{"compound": "Zn2SeTe", "space_group": "P3m1", "system": "(11-20) surface, 8.3 Å film", "method": "HSE06@PBE", "ionization energy [eV]": 6.02}
{"compound": "ordered ZnS0.5Te0.5", "space_group": "R3m", "method": "DFT (PBE)", "unit-cell edge length a [angstrom]": 4.111, "c-axis length [angstrom]": 20.15}
{"compound": "α-WB (110)", "space_group": "I41/amd", "system": "5.5-Å-thick slab", "method": "DFT (r2SCAN)", "surface energy per unit area [J m⁻²]": 2.63}
{"compound": "1T-CrTe2", "space_group": "P-3m1", "method": "rVV10", "net magnetic moment μ [μB/atom]": 0.82, "lab value": "saturation moment per atom = 0.7 μB (magnetisation)"}
{"compound": "hexagonal close-packed Pd (0001)", "system": "9.1-Å-thick slab", "method": "DFT (r2SCAN)", "WF [eV]": 5.26, "lab value": "Pd (phase not stated): work function = 5.2 eV (approximate, in vacuum)"}
{"compound": "YAlO3 (yttrium aluminum oxide)", "space_group": "R-3c", "system": "(11-20) slab, 8.0-Å-thick slab", "method": "DFT (PBE)", "ionization energy [eV]": 6.36}
{"compound": "ZrSiC2", "space_group": "R3m", "system": "Vac_{Si}^{0} center, supercell size: 64 atoms", "method": "HSE06@PBE", "calculated maximum bandgap in the neighbourhood of the Fermi energy [eV]": 0.905}
{"compound": "BN", "space_group": "Fmm2", "system": "sheet, 4 layers", "method": "HSE06@PBE", "calculated minimum direct energy gap [eV]": 5.396, "lab value": "BN (hexagonal (h-BN), P63/mmc): smallest direct gap = 6.4 eV (film, 300 K, photocurrent spectroscopy)"}
{"compound": "HfZr2N3 (hafnium zirconium nitride)", "space_group": "P-3m1", "system": "(10-10) slab, 8.3-Å-thick slab", "method": "MACE-MPA-0 (machine-learned potential)", "surface energy per unit area [J m⁻²]": 2.31}
{"compound": "HfTiSSe3", "space_group": "P3m1", "system": "As substituting for Se (site 3 of 3), 1 in 12", "method": "PBE+D3(BJ)", "unit-cell edge length a [angstrom]": 3.572, "c-axis length [angstrom]": 11.71, "average bond length at the dopant site (3 nearest neighbors) [angstrom]": 2.555, "per-atom volume change ΔV/V_0 [%]": -0.912}
{"compound": "GaAl2Sb3 (gallium aluminum antimonide)", "space_group": "P3m1", "system": "(11-20) slab, 4.4-Å-thick slab", "method": "DFT (PBE)", "electron affinity (EA) [eV]": 3.72}
{"compound": "Cr3Fe3Ge2 (chromium iron germanide)", "space_group": "P-6m2", "system": "Vac_{Cr}^{0} center, 24-atom host supercell, chemical potentials taken from the elemental phases", "method": "DFT (PBE)", "remark": "doubtful", "formation enthalpy [eV]": 0.87}